NbAu2 (I4/mmm) | MACE-MPA-0 (machine-learned potential) (remark: without LO-TO splitting) | top optical phonon: 172 cm-1
ordered Ta0.5Nb2.5In (I4/mmm) | HSE06 | density of states within about 0.2 eV of the Fermi level: 0.436 states/eV per atom
V7Ge (Pm-3) | PBEsol+DMFT | theoretical band gap: 0.00 eV
Mo2Si (I4/mcm), same cell size and shape as Ta2Si | HSE06 | theoretical band gap: 0.00 eV
Mg2SiO4 (Cmc2_1), pressurized to 15 GPa | HSE06 | theoretical band gap: 7.58 eV; vs observed: Mg2SiO4 (forsterite, Pnma) at ambient pressure: band gap 8.4 eV (single crystal)
chalcopyrite AgAlS2 (I-42d), -1.2% biaxial strain in the (001) plane | r²SCAN | volume: 21.0 Å³/atom; vs observed: unstrained AgAlS2 (I-42d): volume 20.80 Å³/atom (diffraction)
Al2Pt2LaSc (P-3m1), pressurized to 4 GPa | r²SCAN | lattice constant a: 4.421 Å | lattice constant c: 6.925 Å | density: 8.898 g/cm³ | mean distance to the nearest neighbour: 2.727 Å | shortest distance from La to its first shell of neighbours: 3.278 Å | longest distance from La to its first shell of neighbours: 3.462 Å
FeBaAsO6 (P312), same cell size and shape as BaRuAsO6 | PBEsol | net moment: 0.33 μB/atom
MgAgZn2 (I4/mmm) | PBEsol | elastic constant C13: 70.56 GPa | elastic constant C33: 97.55 GPa | elastic constant C44: 47.41 GPa | Drude plasma energy (mean over directions): 7.406 eV | Drude plasma energy (in the basal plane): 8.020 eV | Drude plasma energy (along c): 5.992 eV
CaNaCs2F6 (Fm-3m), pressurized to 6 GPa | vdW-DF2 | lowest optical phonon at the zone centre (negative if imaginary): 78.13 cm⁻¹
In2AgPSe2 (I-4m2) | PET-OMat-S (machine-learned potential) | elastic constant C44: 24.72 GPa | Poisson's ratio (Hill average): 0.327 | longitudinal speed of sound in a polycrystal: 3.768 km/s | transverse speed of sound in a polycrystal: 1.911 km/s | elastic Debye temperature: 209.7 K
CdAu2SiTe4 (I-42m) | PET-OMAD-S (machine-learned potential) | volume: 30.4 Å³/atom
Be2CdS2Se (Imm2), -1.6% [100] uniaxial strain | r²SCAN | lowest optical phonon at the zone centre (negative if imaginary): 84.80 cm⁻¹ | mean electronic relative permittivity: 5.609 | long-wavelength refractive index (mean over directions): 2.368
GaCaSiN (P4/nmm) | r²SCAN | energy of formation: -0.61 eV/atom
D022 Ni3Ta (I4/mmm), -1.2% equibiaxial strain in (001) | PBEsol (remark: without LO-TO splitting) | top optical phonon: 266 cm-1
InHg2AgS4 (Cm) | r²SCAN | mean distance from S to its 4 nearest neighbours: 2.548 Å
PtRhRuW (Pmmm) | r²SCAN-L | theoretical band gap: 0.00 eV
W3Nb2Al (P4/mmm) | HSE06 | elastic constant C33: 436.6 GPa | elastic constant C44: 73.75 GPa | Poisson's ratio (Hill average): 0.326 | longitudinal speed of sound in a polycrystal: 5.253 km/s | transverse speed of sound in a polycrystal: 2.668 km/s | elastic Debye temperature: 351.1 K
Nb2SrSi2C (P4/mmm) | PBEsol | resistivity times mean free path, ρλ (in the basal plane): 17.64 10⁻¹⁶ Ω m² | resistivity times mean free path, ρλ (along c): 36.47 10⁻¹⁶ Ω m² | Poisson's ratio (Hill average): 0.248 | longitudinal speed of sound in a polycrystal: 6.798 km/s | transverse speed of sound in a polycrystal: 3.936 km/s | elastic Debye temperature: 499.9 K
CdMg3O4 (P-4m2) | r²SCAN+rVV10 | volume: 12.8 Å³/atom
YTaN2O (Fmm2) | r²SCAN | mean electron mass: 0.47 m_e
Al2P2Se5S (Cm) | HSE06+D3(BJ) (remark: doubtful) | mean electron mass: 0.36 m_e
InY2LaN (P4/mmm) | PET-OMAD-S (machine-learned potential) | shear modulus (Hill average): 47.31 GPa | Young's modulus (Hill average): 118.3 GPa | highest zone-centre vibration of the computed cell: 332.4 cm⁻¹ | Poisson's ratio (Hill average): 0.250 | longitudinal speed of sound in a polycrystal: 4.727 km/s | transverse speed of sound in a polycrystal: 2.729 km/s
WFe3V4 (Im-3m) | r²SCAN (remark: doubtful) | volume: 13.2 Å³/atom
Hf2ZrS2Se2Te2 (C2/m) | r²SCAN+D3(BJ) | density: 6.363 g/cm³ | mean distance to the nearest neighbour: 2.648 Å | lattice constant a: 14.96 Å | lattice constant b: 3.762 Å | lattice constant c: 8.971 Å | β of the conventional cell: 106.9 °
GaAl3GeAs2Se (Cm) | r²SCAN (remark: doubtful) | hole mass (harmonic mean over directions): 0.264 m_e
AgMgBi (C2/m) | MACE-MPA-0 (machine-learned potential) | lowest optical phonon at the zone centre (negative if imaginary): 19.06 cm⁻¹
Li5NBr2 (Immm), pressurized to 4 GPa | r²SCAN | volume: 15.3 Å³/atom
ordered Rb0.75K0.25I (Cmmm), -2% equibiaxial strain in (001) | r²SCAN+D3(BJ)-ATM | lowest optical phonon at the zone centre (negative if imaginary): 21.06 cm⁻¹ | mean electronic relative permittivity: 2.735 | long-wavelength refractive index (mean over directions): 1.654
Cu4Zn2Si2Se5S3 (P1), +4.5% shear strain between [001] and [100] | PBE0 | theoretical band gap: 2.76 eV
LaSbO4 (I4_1/a) | HSE06 (remark: doubtful) | hole mass (harmonic mean over directions): 1.209 m_e
Cd2Ga2O5 (R3m) | r²SCAN | density: 6.548 g/cm³ | mean distance to the nearest neighbour: 2.031 Å | lattice constant a: 3.274 Å | lattice constant c: 36.42 Å | mean distance from the Cd site to its 4 nearest neighbours: 2.147 Å